- AlCl3 in C2/m, sheet, 1 layer: LDA computed E_gap 5.54 eV
- Zr2Au in I4/mmm, (101) surface, 12.6 Å film: PBEsol computed E_gap 0.00 eV
- zinc-blende SiGe: GW (G₀W₀@PBE) computed E_gap 1.00 eV [experiment: Si0.5Ge0.5 (alloy, amorphous): optical gap = 1.43 eV (film, hydrogenated a-Si,Ge:H, about 50 at.% Ge, magnetron sputtered, Tauc plot)]
- Li2CdZnP2 in R3m: r2SCAN computed E_gap 1.32 eV
- CuPt-ordered InGaP2 in R3m, (11-20) surface, 4.0 Å film: HSE06@PBE computed E_gap 2.57 eV [experiment: bulk Ga0.5In0.5P (CuPt-ordered, R3m): band gap = 1.85 eV (298 K, ordered alloy, smallest gap observed)]
- (111)-oriented cubic rubidium selenide surface, 18.4 Å film: HSE06@PBE computed E_gap 2.61 eV
- Si3H, two-dimensional (2D) nanosheet, with F for the outermost H: HSE06@PBE computed E_gap 1.31 eV
- (11-20)-oriented wurtzite gallium antimonide surface in P63mc, 12.8 Å film: PBE0+D3(BJ)-ATM computed E_gap 1.84 eV [experiment: GaSb (P63mc): band gap = 0.84 eV (nanostructure, monochromated valence EELS onset)]
- rock-salt SnSe in Fm-3m, (001) surface, 12.0 Å film: HSE06 computed E_gap 1.08 eV [experiment: bulk SnSe (orthorhombic distorted rock salt): band gap = 0.9 eV (300 K, indirect)]
- (11-20)-oriented LiCuClBr surface in P3m1, 11.6 Å film: HSE06 computed E_gap 4.01 eV
- BiSb3STe2Se3 in Cm: r2SCAN0+D4 computed E_gap 1.22 eV
- Zn2Cl3Br in P3m1: HSE06@PBE computed E_gap 4.43 eV
- Ag3CrO4Cl in P4/nmm: PBE+D2 computed E_gap 0.82 eV
- Cd2TeS in P-4m2: PBEsol computed E_gap 0.33 eV
- SnBiSbTe4 in R3m, two-dimensional (2D) nanosheet, 1 layer: rVV10 computed E_gap 0.68 eV
- InGaAlAs3 in Imm2, (010) surface, 4.2 Å film: PBE computed E_gap 1.35 eV
- Mg6Sb2PAs in C2/m: PBEsol computed E_gap 0.00 eV
- H2CrO2 in Cmc21: r2SCAN (remark: not the ground state) computed E_gap 1.21 eV
- MgPbO3 in R3c: PBEsol computed E_gap 1.00 eV
- In2SbAs in P-4m2: WC computed E_gap 0.00 eV [experiment: InAs0.50Sb0.50 (alloy, zinc blende, F-43m): band gap = 0.11 eV (film, 5 K, magneto-infrared transmission)]
- (010)-oriented TiGeSi surface in Imm2, 7.0 Å film: PBE computed E_gap 0.00 eV
- (100)-oriented matlockite-type BaFCl surface, 6.6 Å film: GLLB-SC computed E_gap 10.06 eV
- MgC2 (magnesium acetylide) in I4/mmm, (001) surface, 5.6 Å film: HSE06@PBE computed E_gap 4.56 eV
- InGaAl2P4 in R3m: PBE computed E_gap 1.23 eV